DFT results

RbNa₂Cu₃P₂ (space group R3̄m) by DFT-r2SCAN -> mean atomic volume 20.4 Å^3/atom
NaAuSe (space group Cmcm) by BEEF-vdW -> mean atomic volume 26.7 Å^3/atom
W4SiC (space group P4/mcc) by DFT-r2SCAN -> mean atomic volume 13.2 Å^3/atom
NbVCl₆ (space group Fm3̄m) by LDA+U -> mean atomic volume 27.3 Å^3/atom
SrPdCuZn (space group R3m) by HSE12s -> mean atomic volume 22.1 Å^3/atom
UAsTe (space group P4/nmm), +1.5% (001) biaxial strain by DFT-r2SCAN -> mean atomic volume 26.6 Å^3/atom; vs experiment: unstrained UAsTe (P4/nmm): volume 25.36 Å³/atom (diffraction)
La₄Ga₃ (space group R3̄) by PET-OMAD-S (machine-learned potential) -> mean atomic volume 25.9 Å^3/atom
2H-NbS₂, +2% [112̄0] uniaxial strain by optB88-vdW -> mean atomic volume 19.6 Å^3/atom
K₃SbBr₆ (space group Fm3̄m) by PET-OMat-S (machine-learned potential) -> mean atomic volume 41.8 Å^3/atom
AgAu₃Hg₄S₄ (space group P1̄), +1.5% (100) biaxial strain by DFT-HSE06 -> mean atomic volume 26.7 Å^3/atom
Rb₂ZnGeSe₄ (space group P4₂/mcm) by DFT-HSE06 -> mean atomic volume 27.6 Å^3/atom
antiperovskite Ba3SnO (space group Pm-3m), at 2 GPa by r2SCAN+SOC -> mean atomic volume 31.3 Å^3/atom; vs experiment: Ba3SnO (Pm-3m) at ambient pressure: volume 32.34 Å³/atom (diffraction)